| formula | symmetry | system | measured | theory | remark | result |
|---|---|---|---|---|---|---|
| ordered Hf0.25Ti0.75O2 | Immm, #71 | - | - | PBE+U+D3(BJ) | doubtful: the cell and its end members may not have kept one structure | energy of mixing from TiO2 and HfO2 in the P42/mnm structure 17.47 meV/atom |
| TaWO4(100) surface | Cmmm, #65 | 10.5 Å slab | - | PBE | - | density of states within about 0.2 eV of the Fermi level 0.462 states/eV per atom |
| ordered In0.5Ga0.5P(11-20) surface | P3m1, #156 | 8.1 Å slab | - | PBE | - | surface energy 0.5 J/m² |
| CrN | P-6m2 | (11-20) surface, 5.3 Å film | - | PBE | doubtful | density of states within about 0.2 eV of the Fermi level 0.790 states/eV per atom |
| chalcopyrite AgAlS2 | I-42d | (110) surface, 6.0 Å film | - | PBEsol | - | surface energy 0.5 J/m² |
| CaMgNi4O8 | I-4, #82 | - | - | mBJ | doubtful | mean electron mass 5.44 electron masses |
| monoclinic HfO2 | P21/c | (001) surface, 10.5 Å film | HfO2 (phase not stated): electron affinity = 2.5 eV | HSE06 | doubtful: a label or description may not fit the structure that was computed | electron affinity 2.4 eV |
| TiVWNbO8 | Pmmm, #47 | - | - | PBEsol | - | density of states within about 0.4 eV of the Fermi level 0.521 states/eV per atom; spin polarisation near the Fermi level 36.70 % |
| ordered Mg0.5Cd0.5ScV(100) surface | Cmmm, #65 | 7.6 Å slab | - | PBEsol | - | work function 3.4 eV |
| TiTaAl4 | Amm2, #38 | - | - | PBEsol | - | volume 16 Å³ per atom |
| Nb2TaCN2 | I4mm, #107 | - | - | MACE-MPA-0 (machine-learned potential) | - | energy of formation -0.8 eV per atom |
| BiSb(010) surface | P2_1/m, #11 | 8.9 Å slab | - | PBE | - | mean distance to the nearest neighbour 2.951 Å; distance between the film's outermost nuclei 6.759 Å; shortest distance between two atoms 2.892 Å |
| Hf5Zr2N7 | R-3m, #166 | - | - | PET-OMat-S (machine-learned potential) | - | shear modulus (Hill average) 134.8 GPa; Young's modulus (Hill average) 342.0 GPa; elastic constant C11 417.8 GPa; elastic constant C12 148.6 GPa; elastic constant C13 176.0 GPa; elastic constant C33 380.7 GPa |
| LiCuHf2Se5 | Cmcm | sheet, 2 layers | - | PBEsol | - | calculated smallest direct gap 0.247 eV |
| Y2CeH9 | P-3m1 | neutral Y vacancy, 36-atom cell | - | PBEsol | doubtful | density of states within about 0.4 eV of the Fermi level 0.216 states/eV per atom; spin polarisation near the Fermi level 33.58 %; net spin moment of the cell 0.564 μB |
| corundum-type Ga2O3(0001) surface | - | 4.5 Å slab | - | LDA | doubtful: it includes the strain energy of another functional's geometry | surface energy 1.6 J/m² |
| ZrSiS | P4/nmm | neutral S interstitial, 24-atom cell, from the pure elements | - | r2SCAN | - | defect formation energy 4.9 eV |
| Al3VO6 | R-3 | - | - | AM05 | doubtful | density of states within about 0.4 eV of the Fermi level 0.192 states/eV per atom; spin polarisation near the Fermi level 82.38 % |
| tetragonal LiH2N | - | V_Li[0] center (13-fold site), supercell size: 32 atoms | - | r2SCAN | - | net spin moment of the cell 1 μB; largest spin moment on one atom 0.338 μB |
| ordered Rb0.5Na0.5Cl0.5I0.5(110) surface | P4mm, #99 | 9.7 Å slab | - | HSE06@PBE | - | ionization potential 6.4 eV |
| LaCeCl6 | P-6, #174 | La_i[0] center, relative to the pure elements, supercell of 24 atoms | - | PET-OMat-S (machine-learned potential) | - | defect formation energy 0.5 eV |
| MgCd3Zn2O6 | Cm, #8 | - | - | MACE-MPA-0 (machine-learned potential) | - | shear modulus (Hill average) 41.59 GPa; Young's modulus (Hill average) 111.7 GPa; highest zone-centre vibration of the computed cell 468.8 cm⁻¹; energy of mixing from Mg2ZnO3 and Cd2ZnO3 in the C2/m structure 34.02 meV/atom; Poisson's ratio (Hill average) 0.343; longitudinal speed of sound in a polycrystal 5.057 km/s |
| Mg3Cd | Pm-3m | (111) surface, 7.6 Å film | - | PBEsol | - | mean distance to the nearest neighbour 3.103 Å; distance between the film's outermost nuclei 5.285 Å; shortest distance between two atoms 3.092 Å |
| W6C5 | C2/m | (110) surface, 8.7 Å film | - | r2SCAN | - | surface energy 2.2 J/m² |
| ordered CuIn0.5Al0.5O2(10-10) surface | P-3m1, #164 | 13.5 Å slab | - | HSE06+D4 | - | ionization potential 5.6 eV |
| ordered PtSSe0.5Te0.5(010) surface | Cm, #8 | 3.8 Å slab | - | PBE | doubtful: it includes the strain energy of another functional's geometry | surface energy 0.7 J/m² |
| InI | Cmcm | (010) surface, 6.2 Å film | - | PBE0@PBE | - | ionization potential 5.3 eV |
| Cs2PtC2 | P-3m1 | (11-20) surface, 5.8 Å film | - | PBE | - | calculated smallest direct gap 1.169 eV |
| anti-CdCl2-type Cs2O | - | - | volume = 33.10 Å³/atom (diffraction) | PBE | doubtful: it relaxed to a cell whose proportions differ from the given one's by over 8% | volume 40 Å³ per atom |
| alpha-Li3N(10-10) surface | - | 18.8 Å slab | - | HSE06@PBE | doubtful: the cell may not be fully relaxed | ionization potential 3.6 eV |
| β-Ga2Se3(010) surface | - | 11.7 Å slab | - | PBE | doubtful: it includes the strain energy of another functional's geometry | surface energy 0.3 J/m² |
| TaC | - | (11-20) film, about 11 Å thick, with Ge for the outermost C | - | LDA | - | calculated band gap 0.0 eV |